C4H4N6O2 (P21/c): calculated and measured properties

Volume
- calculated, r2SCAN+rVV10: 9.04 Å³/atom
- lab: 10.34 Å³/atom (296 K, diffraction)
- lab: 10.56 Å³/atom (170 K, diffraction)